{"formula": "griceite (lithium fluoride)", "xc": "r2SCAN+rVV10", "remark": "without LO-TO splitting", "highest zone-center phonon frequency [cm-1]": 331, "experiment": "highest zone-centre phonon 305.2 cm⁻¹"}
{"formula": "URu2Si2", "sg": "I4/mmm", "xc": "DFT-PBEsol", "remark": "without LO-TO splitting", "highest zone-center phonon frequency [cm-1]": 465, "experiment": "highest zone-centre phonon 429.1 cm⁻¹ (body-centred tetragonal, single crystal, inelastic neutron scattering)"}
{"formula": "fluorite-type SrCl2", "sg": "Fm-3m", "xc": "DFT-PBE", "remark": "without LO-TO splitting", "highest zone-center phonon frequency [cm-1]": 171}
{"formula": "rocksalt calcium oxide", "xc": "vdW-DF3-opt2", "remark": "without LO-TO splitting", "highest zone-center phonon frequency [cm-1]": 281, "experiment": "highest zone-centre phonon 311 cm⁻¹"}
{"formula": "rutile MgF2", "sg": "P42/mnm", "xc": "r2SCAN0", "remark": "without LO-TO splitting", "highest zone-center phonon frequency [cm-1]": 530, "experiment": "highest zone-centre phonon 515 cm⁻¹ (polarized Raman scattering at room temperature)"}
{"formula": "spinel zinc cobaltite", "xc": "PET-OMAD, harmonic, on a structure that the potential relaxed and DFT didn't", "remark": "without LO-TO splitting", "highest zone-center phonon frequency [cm-1]": 704, "experiment": "ZnCo2O4 (spinel, Fd-3m): highest zone-centre phonon 686.31 cm⁻¹ (A1g, Raman-active modes only, cation-disordered electrodeposited film)"}
{"formula": "PtSe2", "sg": "P-3m1", "xc": "DFT-r2SCAN", "remark": "without LO-TO splitting", "highest zone-center phonon frequency [cm-1]": 230}
{"formula": "rocksalt magnesium sulfide", "xc": "SCAN", "remark": "without LO-TO splitting", "highest zone-center phonon frequency [cm-1]": 239, "experiment": "highest zone-centre phonon 240 cm⁻¹ (infrared spectroscopy)"}
{"formula": "frankdicksonite (barium fluoride)", "xc": "r2SCANh", "remark": "without LO-TO splitting", "highest zone-center phonon frequency [cm-1]": 244, "experiment": "highest zone-centre phonon 240.9 cm⁻¹ (fluorite, single crystal, 300 K, Raman spectroscopy)"}
{"formula": "rubidium chlorate", "sg": "R3m", "xc": "optB88-vdW", "remark": "without LO-TO splitting", "highest zone-center phonon frequency [cm-1]": 861}
{"formula": "cubic strontium fluoride", "xc": "PET-OMAD, harmonic, on a structure that the potential relaxed and DFT didn't", "remark": "without LO-TO splitting", "highest zone-center phonon frequency [cm-1]": 280, "experiment": "highest zone-centre phonon 383 cm⁻¹ (fluorite, 300 K)"}
{"formula": "beryllium", "sg": "P63/mmc", "xc": "BLYP", "remark": "without LO-TO splitting", "highest zone-center phonon frequency [cm-1]": 647}
{"formula": "monoclinic potassium lutetium tungstate", "xc": "PET-MAD, harmonic, on a structure that the potential relaxed and DFT didn't", "remark": "without LO-TO splitting", "highest zone-center phonon frequency [cm-1]": 894}
{"formula": "hcp magnesium", "sg": "P63/mmc", "xc": "RPBE", "remark": "without LO-TO splitting", "highest zone-center phonon frequency [cm-1]": 243, "experiment": "highest zone-centre phonon 7.23 THz (hcp, 290 K, Γ3+ mode, from force-constant fit to measured phonon data)"}
{"formula": "FeSb2O4", "sg": "P42/mbc", "xc": "r2SCAN+rVV10", "remark": "without LO-TO splitting", "highest zone-center phonon frequency [cm-1]": 700, "experiment": "highest zone-centre phonon 709 cm⁻¹ (polarised Raman)"}
{"formula": "Ti3GeC2", "sg": "P63/mmc", "xc": "r2SCAN+rVV10", "remark": "without LO-TO splitting", "highest zone-center phonon frequency [cm-1]": 681, "experiment": "highest zone-centre phonon 664 cm⁻¹ (highest Raman-active mode, A1g, Raman spectroscopy)"}
{"formula": "1T-zirconium disulfide", "xc": "revTPSS", "remark": "it relaxed far from the starting structure; without LO-TO splitting", "highest zone-center phonon frequency [cm-1]": 335, "experiment": "highest zone-centre phonon 335 cm⁻¹ (Raman at room temperature)"}
{"formula": "zincblende copper(I) chloride", "sg": "F-43m", "xc": "HSE06+D3", "remark": "without LO-TO splitting", "highest zone-center phonon frequency [cm-1]": 174, "experiment": "highest zone-centre phonon 166 cm⁻¹ (4.2 K, inelastic neutron scattering)"}
{"formula": "cubic barium zirconate", "xc": "DFT (LDA)", "remark": "without LO-TO splitting", "highest zone-center phonon frequency [cm-1]": 526, "experiment": "highest zone-centre phonon 516 cm⁻¹ (cubic perovskite, single crystal, infrared reflectivity with Kramers-Kronig analysis)"}
{"formula": "titanium trisulfide", "sg": "P21/m", "xc": "r2SCAN0", "remark": "without LO-TO splitting", "highest zone-center phonon frequency [cm-1]": 608, "experiment": "highest zone-centre phonon 556 cm⁻¹ (monoclinic, 300 K, Raman spectroscopy)"}
{"formula": "portlandite (calcium hydroxide)", "xc": "HSEsol", "remark": "without LO-TO splitting", "highest zone-center phonon frequency [cm-1]": 3843, "experiment": "highest zone-centre phonon 3637 cm⁻¹ (portlandite, powder, FTIR)"}
{"formula": "Nd2Zr2O7", "sg": "Fd-3m", "xc": "LAK", "remark": "without LO-TO splitting", "highest zone-center phonon frequency [cm-1]": 743}
{"formula": "orthorhombic tantalum(V) nitride", "xc": "AM05", "remark": "without LO-TO splitting", "highest zone-center phonon frequency [cm-1]": 884, "experiment": "Ta3N5 (orthorhombic Ta3N5, Cmcm): highest zone-centre phonon 910 cm⁻¹ (film, 300 K, Raman spectroscopy)"}
{"formula": "tetragonal strontium tungstate", "xc": "BEEF-vdW", "remark": "without LO-TO splitting", "highest zone-center phonon frequency [cm-1]": 898, "experiment": "highest zone-centre phonon 921 cm⁻¹ (room-temperature Raman scattering)"}